C10H9ClO3 (P-1): theory against experiment

### Volume
| source | value | notes |
|---|---|---|
| expt. | 10.16 Å³/atom | 173 K, diffraction |
| r2SCAN+rVV10 | 9.61 Å³/atom | calculated |